Simulation summary

tetragonal NaF5 in I4_1/amd; PET-MAD-S 1.6 (machine-learned potential); average volume per atom: 13.5 Å³/atom
hexagonal PbInTi4N2 in P-6m2; r2SCAN; average volume per atom: 14.9 Å³/atom
tetragonal Rh3V2 in I4/mmm; MACE-MPA-0 (machine-learned potential); average volume per atom: 13.8 Å³/atom
tetragonal ordered In0.75Ga0.25Sb in I-42m, +1% uniaxial strain along [110]; PBEsol; average volume per atom: 33.2 Å³/atom
rhombohedral Sc2SiSe in R-3m; PBEsol; average volume per atom: 19.8 Å³/atom
ScGe2 in Cmcm; r2SCAN; average volume per atom: 18.4 Å³/atom
rhombohedral ordered Mg0.5Hg0.5S0.25Se0.75 in R3m; PBEsol; average volume per atom: 26.6 Å³/atom
triclinic C3Se8 in P-1; r2SCAN+D3(BJ); average volume per atom: 23.7 Å³/atom
quadruple perovskite Bi2CdCs4Cl12; PET-OMAD-S (machine-learned potential); average volume per atom: 32.0 Å³/atom
hexagonal Ga2GeN in P6_3/mmc; MACE-MPA-0 (machine-learned potential); average volume per atom: 14.8 Å³/atom
orthorhombic Al3CoHf2 in Cmmm; MACE-MPA-0 (machine-learned potential); average volume per atom: 16.6 Å³/atom
monoclinic C8H18N2Te4 in C2/m, -1.5% biaxial strain in the (100) plane; r2SCAN+D3(BJ); average volume per atom: 13.7 Å³/atom
RuB2 in Pmmn; r2SCAN; average volume per atom: 9.0 Å³/atom [experiment: volume = 8.97 Å³/atom (diffraction)]
tetragonal Zr2Si (dizirconium silicide) in I4/mcm; MACE-MPA-0 (machine-learned potential); average volume per atom: 19.3 Å³/atom [experiment: volume = 19.39 Å³/atom (diffraction)]
tetragonal MnScGe in P4/nmm; r2SCAN; average volume per atom: 17.9 Å³/atom
Sr2Pd3ZnGe4 in P-4m2, -1% uniaxial strain along [001]; PBEsol; average volume per atom: 19.3 Å³/atom
tetragonal SnTiBa2O6 in P4/mmm, -0.75% uniaxial strain along [001]; PET-OMat-S (machine-learned potential); average volume per atom: 13.9 Å³/atom
rhombohedral ordered Rb0.75K0.25InAsH in R3m; r2SCAN; average volume per atom: 26.2 Å³/atom
monoclinic GaMg in C2/m, +1.6% uniaxial strain along [001]; vdW-DF-cx; average volume per atom: 19.8 Å³/atom [experiment: unstrained GaMg (I41/a): volume = 19.16 Å³/atom (diffraction)]
cubic Mo (molybdenum) in Im-3m; PBEsol; average volume per atom: 15.3 Å³/atom [experiment: volume = 15.57 Å³/atom (diffraction)]
rhombohedral Nb5C4N in R-3m, at 5 GPa; PBEsol; average volume per atom: 10.8 Å³/atom
WMn2In in P4/mmm; LDA; average volume per atom: 13.6 Å³/atom
monoclinic C2H5F6N2Sb in P2_1/c; HSE06+D3; average volume per atom: 11.4 Å³/atom [experiment: volume = 11.39 Å³/atom (143 K, diffraction)]
orthorhombic C5H3I2N in Fmm2, +0.75% uniaxial strain along [100]; HSE06+D3; average volume per atom: 17.2 Å³/atom [experiment: unstrained C5H3I2N (Fmm2): volume = 16.30 Å³/atom (148 K, diffraction)]